Task: estimate the DFT (PBEsol) result for tungsten phosphide [P6_3mc].
Answer: electronic DOS in a window of about ±0.2 eV centered on the Fermi energy 0.655 states/eV per atom

Q: What does DFT (PBEsol) give for Pt3Ag [Cmmm] (under uniaxial strain of -1% in the [001] direction)?
A: The electronic DOS in a window of about ±0.2 eV centered on the Fermi energy is 0.870 states/eV per atom, the energy relative to the unstrained structure is 1.445 meV atom⁻¹ and the uniaxial tensile stress (negative in compression) is -3.131 GPa.

Task: estimate the GFN1-xTB (tight binding) result for bct tin [I4/mmm] (under uniaxial strain of -2.4% in the [100] direction).
Answer: energy relative to the unstrained structure -4.106 meV atom⁻¹ and uniaxial tensile stress (negative in compression) 2.343 GPa

Q: What does CHGNet 0.3.0 (machine-learned potential) give for Mg2CdZn5Se8 [R3m] (-2% equibiaxial strain in (0001))?
A: The energy relative to the unstrained structure is 3.849 meV atom⁻¹ and the direction-averaged in-plane stress σip (positive for tension) is -1.289 GPa.

Task: estimate the ADP (force field) result for body-centered cubic niobium metal.
Answer: average volume per atom 17.7 Å^3/atom
In the lab, Nb (Im-3m) shows a volume of 18.07 Å³/atom (diffraction).

Task: estimate the DFT (PBEsol) result for NbRu3O8 [Cmmm].
Answer: average volume per atom 10.8 Å^3/atom

Q: What does WC give for Mg3ZnO4 [R-3m]?
A: The formation energy is -2.63 eV/atom.

Q: What does GLLB-SC give for MgZnO2 [Pm] (+2% biaxial strain in (010), no Poisson relaxation)?
A: The average electron effective mass is 0.35 m_e.

Q: What does r2SCAN meta-GGA give for hexagonal Laves phase HfCr2?
A: The calculated E_gap is 0.00 eV.

Task: estimate the DFT (PBE) result for YLuF6 [P2/m].
Answer: average electron effective mass 0.54 m_e

Q: What does DFT (PBEsol) give for Cd2SSe [C2]?
A: The average volume per atom is 26.5 Å^3/atom.

Task: estimate the DFT (PBE) result for Mg3ZnS2Se2 [I4/mmm] (+2.25% uniaxial strain along [100]).
Answer: average volume per atom 19.3 Å^3/atom

Q: What does DFT (PBEsol) give for an isolated sheet of ZrSSe (remark: doubtful)?
A: The electron affinity χ is 5.81 eV.

Task: estimate the DFT (PBE) result for TiMoN2 [P-3m1] (+1.5% biaxial strain in the (0001) plane, other dimensions held) (remark: doubtful).
Answer: electronic DOS in a window of about ±0.2 eV centered on the Fermi energy 0.326 states/eV per atom

Task: estimate the DFT-LDA result for Ga5AlN5P [P3m1] (at 4 gigapascals).
Answer: electronic DOS in a window of about ±0.4 eV centered on the Fermi energy 0.053 states/eV per atom

Task: estimate the DFT-LDA result for an isolated sheet of TaRhS4.
Answer: ionisation energy 5.98 eV

Task: estimate the r2SCAN meta-GGA result for Mg2Zn3O5 [Imm2] (-0.5% equibiaxial strain in (001)).
Answer: longest Mg bond length in the first coordination shell 1.968 Å and εzz (z normal to the (001) plane) 0.745 %

Task: estimate the PET-OMAD-S (machine-learned potential) result for Hf4TaC5 [R-3m] (+1% equibiaxial strain in (10-10)).
Answer: energy relative to the unstrained structure 3.537 meV atom⁻¹ and direction-averaged in-plane stress σip (positive for tension) 4.747 GPa

Q: What does DFT (PBEsol) give for CaZn3O4 [I-42m]?
A: The B0 is 125 GPa.

Task: estimate the vdW-DF2 result for lithium scandium tetrafluoride [R-3m] (remark: doubtful).
Answer: direction-averaged hole mass mh (harmonic mean) 2.696 m_e

Task: estimate the r2SCAN meta-GGA result for Li2NiMn3O8 [R-3m] (remark: not the ground state).
Answer: calculated E_gap 0.71 eV

Q: What does r2SCAN meta-GGA give for SnGeSi2O8 [P3] (at 8 GPa)?
A: The lattice constant a is 4.870 Å, the c is 9.126 Å, the ρ is 3.326 g/cm^3, the mean nearest-neighbour distance is 1.658 Å, the smallest first-neighbour distance of tin is 1.878 Å and the longest Sn bond length in the first coordination shell is 1.920 Å.

Task: estimate the DFT (PBEsol) result for CoAg [Pm-3m].
Answer: magnetic moment per atom 0.86 μB per atom

Task: estimate the DFT (PBEsol) result for B2 MgTl.
Answer: average volume per atom 23.6 Å^3/atom
When it is measured, the volume is 23.88 Å³/atom (diffraction).

Q: What does DFT (PBE) give for Cd2SeTe [P3m1]?
A: The ρ is 5.436 g/cm^3, the mean nearest-neighbour distance is 2.731 Å, the lattice constant a is 4.530 Å, the c is 7.413 Å and the shortest Cd nearest-neighbor distance is 2.684 Å.

Q: What does r2SCAN meta-GGA give for IrCuAl4 [P4/mmm]?
A: The lattice constant a is 4.299 Å, the c is 5.406 Å, the ρ is 6.044 g/cm^3 and the mean nearest-neighbour distance is 2.539 Å.

Q: What does DFT (PBEsol) give for BaCaTi2O6 [Pmm2]?
A: The average volume per atom is 12.2 Å^3/atom.

Q: What does MACE-MPA-0 (machine-learned potential) give for NdFeAuSi3 [P-6m2]?
A: The formation energy is -0.30 eV/atom.

Q: What does DFT (PBEsol) give for Rh5B4 [P6_3/mmc] (under uniaxial strain of -1% in the [11-20] direction)?
A: The calculated E_gap is 0.00 eV.

Q: What does DFT (PBEsol) give for hafnium mononitride [P6_3/mmc]?
A: The formation energy is -1.52 eV/atom.
Measurements on HfN (Fm-3m) find a formation enthalpy of -373.6 kJ/mol (298 K, Kubaschewski thermochemical tables).

Q: What does DFT (PBE) give for Sc2InN3 [P-3m1]?
A: The ρ is 5.703 g/cm^3, the mean nearest-neighbour distance is 2.270 Å, the lattice constant a is 3.250 Å, the c is 7.857 Å and the average distance from the In site to its 6 nearest neighbors is 2.333 Å.

Q: What does PBE+rVV10L give for LuZrPtAu3 [Cm]?
A: The total DOS at the Fermi energy is 0.365 states/eV per atom.